Calculated properties

crystal & space group & functional & remark & E$_{f}$ [eV atom⁻¹] & observed \\
\hline
spinel ZnCr2S4 & Fd-3m & RPBE & - & -0.73 & - \\
RbAuCl4 & C2/c & PBE & - & -0.99 & formation enthalpy -614 kJ/mol (isoperibol solution calorimetry) \\
W5B21 & P63/m & SCAN & - & -0.18 & - \\
scheelite zirconium germanate & - & B3LYP & - & -2.74 & - \\
orthorhombic silicon diselenide & - & PBE0 & - & -0.54 & formation enthalpy -180 kJ/mol (298 K, thermochemical tables) \\
2H-molybdenum diselenide & P6$_{3}$/mmc & revTPSS & - & -0.71 & formation enthalpy -234.2 kJ/mol (powder, 298.15 K, fluorine-combustion calorimetry) \\
MnNi & P4/mmm & PBE & - & -0.15 & - \\
L10 NbIr & - & rev-vdW-DF2 & - & -0.55 & - \\
T′-neodymium cuprate & I4/mmm & PBE & - & -2.55 & - \\
(NH$_{4}$)$_{6}$Sb$_{4}$(SO$_{4}$)$_{3}$F$_{12}$ & P3 & PBE0 & it relaxed far from the starting structure & -1.28 & - \\
cubic perovskite rubidium calcium fluoride & - & r²SCAN & - & -3.72 & - \\
L21 Ni$_{2}$TiSn & - & r2SCAN+rVV10 & - & -0.46 & formation enthalpy -187 kJ/mol (298 K, direct reaction calorimetry) \\
Na$_{7}$Co$_{2}$O$_{6}$ & C2/c & HSE06 & - & -1.38 & - \\
InSb$_{2}$Se$_{4}$Br & C2/m & r2SCAN0 & - & -0.53 & - \\
uranium monoxide & Fm-3m & PBE+D3 & - & -2.22 & - \\
1T-nickel ditelluride & - & r2SCAN+D3 & - & -0.25 & formation enthalpy -21 kcal/mol, or -0.304 eV/atom (298 K) \\
Magnéli phase V$_{5}$O$_{9}$ & - & LDA & - & -2.69 & formation enthalpy -3393 kJ/mol, or -2.512 eV/atom (powder, 298.15 K, combustion calorimetry) \\
rock-salt tantalum monocarbide & Fm-3m & r2SCAN-L & - & -0.61 & formation enthalpy -35 kcal/mol (298 K) \\
413 MAX phase AlTi$_{4}$N$_{3}$ & - & PBE & - & -1.47 & - \\
zabuyelite (lithium carbonate) & - & HSE06 & - & -1.98 & formation enthalpy -1200 kJ/mol (thermochemical compilation) \\
Cd$_{4}$P$_{2}$I$_{3}$ & Pbca & PBE+D3 & - & -0.33 & - \\
Cs$_{2}$ZnGe$_{3}$Se$_{8}$ & P2$_{1}$2$_{1}$2$_{1}$ & optB88-vdW & - & -0.67 & - \\
arcanite (potassium sulphate) & - & LDA & - & -2.19 & formation enthalpy -342.66 kcal/mol (II, 298 K) \\
InVO4 & Cmcm & LAK & - & -2.38 & - \\